{"formula": "KClF6", "sg": "R-3", "xc": "r²SCAN", "lattice parameter a [Å]": 7.347, "c-axis length [Å]": 7.077}
{"formula": "Cr4Ru", "sg": "I4/m", "case": "(100) slab, 9.6 Å thick film", "xc": "r²SCAN", "surface energy γ [J/m²]": 3.22}
{"formula": "Sc5RhGa4", "sg": "P4/mmm", "xc": "HSE", "theoretical energy band gap [eV]": 0.00}
{"formula": "Ba2ZnSi2O7", "sg": "C2/c", "case": "Rb substituting for Ba, 12.5% Rb", "xc": "HSE", "theoretical largest Eg near the Fermi energy [eV]": 4.659, "theoretical HOMO-LUMO energy gap ΔEHL [eV]": 1.120, "M_tot per cell [Bohr magnetons]": 1, "highest spin moment of any atom [Bohr magnetons]": 0.483}
{"formula": "GeSi11", "sg": "P31m", "case": "neutral Si vacancy (site 1 of 5), 36-atom cell", "xc": "MGGAC", "theoretical largest Eg near the Fermi energy [eV]": 0.387, "theoretical HOMO-LUMO energy gap ΔEHL [eV]": 0.000}
{"formula": "SnZnTe2", "sg": "P6_3mc", "case": "sheet, 1L nanosheet", "xc": "HSE06+D3(BJ)", "remark": "doubtful", "electron affinity [eV]": 4.61}
{"formula": "SnPb2TeO4Br2", "sg": "Amm2", "xc": "GGA-PBEsol", "cell volume per atom [Å^3/atom]": 19.6}
{"formula": "La2CoRhO6", "sg": "R-3", "case": "(11-20) slab, 5.6 Å thick film", "xc": "r²SCAN", "average nearest-neighbor distance [Å]": 2.015, "film thickness t from the outermost nuclear positions [Å]": 4.795, "minimum atomic pair distance r_min [Å]": 1.803}
{"formula": "MgCd3Ta4Cu16", "sg": "P-43m", "xc": "r²SCAN", "density of states N(E) averaged over approximately EF ± 0.4 eV [states/eV per atom]": 0.638, "mixing enthalpy with respect to F-43m MgTaCu4 and F-43m CdTaCu4 [meV per atom]": -2.804}
{"formula": "Ag7Au2Cu", "sg": "Pm", "xc": "r²SCAN", "density of states N(E) averaged over approximately EF ± 0.4 eV [states/eV per atom]": 0.246}
{"formula": "Pt3Ag5", "sg": "R-3m", "case": "neutral Pt vacancy, 32-atom cell", "xc": "r²SCAN", "mean radial shift ⟨Δr⟩ of the defect's first neighbours (negative if inward) [Å]": -0.027, "maximum host-atom displacement [Å]": 0.085}
{"formula": "NiC2N2S2", "sg": "C2/m", "xc": "PBEsol+SOC", "highest spin moment of any atom [Bohr magnetons]": 1.289, "largest single-atom μ_orb (magnitude) [Bohr magnetons]": 0.102, "measured": "ordered moment = 1.75 μB (for Ni, at 1.5 K, by neutron diffraction, on a powder)"}
{"formula": "Ni3CuAl4", "sg": "Pmmm", "case": "V(Al)^{0} center (next to 4 Cu and 4 Ni), 32-atom cell, μi = μi(pure element)", "xc": "GGA-PBEsol", "defect formation enthalpy ΔHf [eV]": 1.88}
{"formula": "NiPdPt2Bi4", "sg": "P2/m", "xc": "GGA-PBEsol", "density of states N(E) averaged over approximately EF ± 0.4 eV [states/eV per atom]": 0.519, "mixing enthalpy with respect to P-3m1 NiPtBi2 and P-3m1 PdPtBi2 [meV per atom]": 9.314}
{"formula": "PdAsO4", "sg": "I41md", "case": "(110) surface, 4.6 Å film", "xc": "r²SCAN+D3(BJ)-ATM", "density of states N(E) averaged over approximately EF ± 0.2 eV [states/eV per atom]": 0.819}
{"formula": "CsRbTe3", "sg": "Cc", "case": "As substituting for Te (5-fold site), 1 in 18", "xc": "AK13", "M_tot per cell [Bohr magnetons]": 1, "highest spin moment of any atom [Bohr magnetons]": 0.322}